Simulation summary

Compound & Symmetry & System & Theory & Mean atomic volume [Å³ per atom] & measured \\
\hline
CuTlGa2 & #129 & spin polarization neglected & r2SCAN & 19.8 & - \\
2H-MoTe2 & P63/mmc & - & r2SCAN+D4 & 25.9 & volume = 24.96 Å³/atom (diffraction) \\
Ba2Tl3Ga & #11 & - & r2SCAN & 32.2 & - \\
Li4Mg3In4Cl14 & Cmmm & - & r2SCAN+rVV10 & 22.4 & - \\